DFT results

CdSnO2 [P4/nmm] | DFT-LDA | volume 15 Å³ per atom
zinc-blende CdS | DFT (PBE) | volume 26 Å³ per atom [expt.: volume = 24.81 Å³/atom (diffraction)]